Computed values

In experiments on AgGaSe2 (I-42d), the volume is 24.26 Å³/atom (diffraction). With PBEsol, we obtain for silver gallium selenide (Ama2, No. 40) a V/N of 25 Å³/atom.

Experiment gives Sr2CuO3 (Immm) a volume of 14.54 Å³/atom (diffraction). With PBEsol, we obtain for distrontium cuprate (Immm, No. 71) a V/N of 14 Å³/atom.

With SevenNet-l3i5 (machine-learned potential), we obtain for LaYTa2O8 (C2) (-1.6% biaxial strain in the (100) plane) a V/N of 13 Å³/atom.

With PBE+D3(BJ), we obtain for Al$_2$TeSe (R3m, No. 160) a V/N of 27 Å³/atom.